Compound & Symmetry & Case & Functional & Remark & Result & experimental value \\
\hline
YbPdSb & F-43m & - & DFT-HSE06 & - & V/N 24 Å³/atom & volume 22.58 Å³/atom (diffraction) \\
HfTiCo2Pd2In2 & P4/nmm & m/n superlattice, m = 2, n = 2 & DFT-r2SCAN & doubtful: it includes the strain energy of another functional's geometry & formation energy -0.5 eV atom⁻¹ & - \\
Ga2BiSb & P-4m2 & m/n superlattice, m = 1, n = 1 & LDA (VWN) & - & calculated energy gap 0.0 eV & - \\
NaLiB2C2 & P-6m2 & m/n superlattice, m = 2, n = 2 & DFT-r2SCAN & - & m_h* (harmonic average over directions) 0.554 mₑ & - \\
Fe3AlSiGe & Pmma & m/n superlattice, m = 2, n = 2 & DFT-HSE06 & - & density of states within about 0.4 eV of the Fermi energy 0.186 states/eV per atom & - \\
VWBC & Pmn21 & m/n superlattice, m = 1, n = 1 & PET-OMat-S (machine-learned potential) & - & formation energy 0.0 eV atom⁻¹ & - \\
TaS2 & - & sheet & DFT-r2SCAN & - & density of states within about 0.2 eV of the Fermi energy 0.767 states/eV per atom & - \\
Hf8VMo & P21/m & m/n superlattice, m = 2, n = 2 & MACE-MPA-0 (machine-learned potential) & - & G_H 35.48 GPa; Hill-averaged Young's modulus 96.35 GPa; ν_H 0.358; longitudinal acoustic velocity (polycrystalline average) 3.556 km/s; transverse sound velocity v_t of the polycrystalline aggregate 1.674 km/s; Debye temperature from elastic wave velocities 204.4 K & - \\
Sn4S2Se5Te & P3m1 & - & rev-vdW-DF2 & - & density of states within about 0.4 eV of the Fermi energy 0.207 states/eV per atom & - \\
KNbO3 & Amm2 & - & DFT-PBEsol & - & average electron effective mass 0.47 mₑ & - \\
Y2NiRh & Pmma & 1 + 1 superlattice & DFT-r2SCAN & - & ρ 6.514 g/cm3; mean nearest-neighbor separation 2.782 angstrom; unit-cell parameter a 5.509 angstrom; unit cell dimension b 4.270 angstrom; unit-cell parameter c 7.357 angstrom; average distance from Ni to its 8 nearest neighbors 2.805 angstrom & - \\
HfVSe4 & P-3m1 & 1 + 1 superlattice & sX-LDA & - & magnetic moment per atom 0.2 μB per atom & - \\